Calculated properties

## PtRhCo8 (P4/m), +2% biaxial strain in the (001) plane
DFT (r2SCAN) results
strain along the (001) plane normal: -2.792 %

## Pt2Co3Mo3 (Pmm2)
SevenNet-l3i5 (machine-learned potential) results
volume: 14.1 Å3/atom

## LiOH (R3m)
BLYP results
B_0: 44 GPa
experiment: LiOH (P4/nmm): bulk modulus 11.4 GPa (neutron powder diffraction)

## antiperovskite Sc3InN (Pm-3m)
r2SCAN+SOC results
calculated VBM–CBM gap: 0.00 eV

## CaAu4In2 (I4/mmm), -1% biaxial strain in the (100) plane
hybrid DFT (HSE06) results
calculated VBM–CBM gap: 0.00 eV

## ordered Cd0.6Mg0.4Se (Imm2)
DFT (PBEsol) results
B_0: 50 GPa

## InB3N2Sb2 (Pmm2)
rev-vdW-DF2 results
density of states within about 0.2 eV of the Fermi energy: 0.152 states/eV per atom

## Pd2Si (P-62m), -3% biaxial strain in the (11-20) plane
DFT (r2SCAN) results
strain along the (11-20) plane normal: 4.889 %

## PdNiNa2Cs2Se4 (Pmm2)
DFT (r2SCAN) results
volume: 28.7 Å3/atom

## CS14 (R-3m), at 3 GPa
HSE06+D3(BJ) results
remark: doubtful
conduction-band effective mass: 1.26 m0

## CF2OS (P21/c)
rMS-RPBEl results
remark: doubtful: it includes the strain energy of another functional's geometry
formation energy: -0.90 eV per atom

## TaLaMg2O6 (R-3), +1% uniaxial strain along [11-20]
DD-RSH-CAM results
calculated minimum direct band gap: 7.085 eV

## AlIn3P2Sb2 (P3m1), -1% biaxial strain in the (10-10) plane
DFT (PBEsol) results
R(589 nm): 40.23 %
589 nm refractive index: 4.295
k at 589 nm: 0.841
193 nm refractive index: 0.915
k at 193 nm: 2.358

## Bi4HgZnRb4Cs4 (C2/m), at 0.5 GPa
DD-RSH-CAM results
calculated VBM–CBM gap: 1.43 eV

## FeCu2SiS4 (Pmn21), spins parallel
hybrid DFT (HSE06) results
calculated VBM–CBM gap: 1.95 eV

## As2Te3 (R-3c), on the lattice of Sb2Te3
DFT (r2SCAN) results
calculated minimum direct band gap: 0.504 eV
experiment: unstrained As2Te3 (C2/m): band gap 1.0 eV (298 K)

## Co3Ir3WTa (Amm2), at 20 GPa
optB88-vdW results
density of states within about 0.2 eV of the Fermi energy: 0.672 states/eV per atom
maximum site-projected spin moment: 0.008 Bohr magnetons

## V3WSi2C6 (P3m1)
BEEF-vdW results
formation energy: 0.15 eV per atom

## CoV2S6 (C2/m)
r2SCAN+D3(BJ) results
density of states within about 0.2 eV of the Fermi energy: 0.638 states/eV per atom

## Mg4RhCu2Ag (R-3m)
optB88-vdW results
calculated VBM–CBM gap: 0.00 eV

## Mg3BN3 (P4/mmm)
DFT (PBEsol) results
elastic stiffness constant C33: 271.3 GPa
elastic stiffness constant C44: 21.07 GPa
Poisson's ratio ν_H in the Hill approximation: 0.313
longitudinal sound velocity v_l (polycrystalline): 8.232 km s⁻¹
aggregate shear-wave velocity V_S: 4.297 km s⁻¹
Debye characteristic temperature from elastic data: 650.7 K

## NiCu3Ru2W2 (Fmmm)
r2SCAN-L results
density of states within about 0.4 eV of the Fermi energy: 0.746 states/eV per atom

## HfSn4S8Se2 (C2/m), +3% biaxial strain in the (001) plane, other dimensions held
HSE06+D3(BJ) results
calculated VBM–CBM gap: 1.37 eV

## ordered Hg0.6Zn0.4Te (Cm)
DFT (PBEsol) results
average Hg-site bond length (4 nearest neighbors): 2.810 Å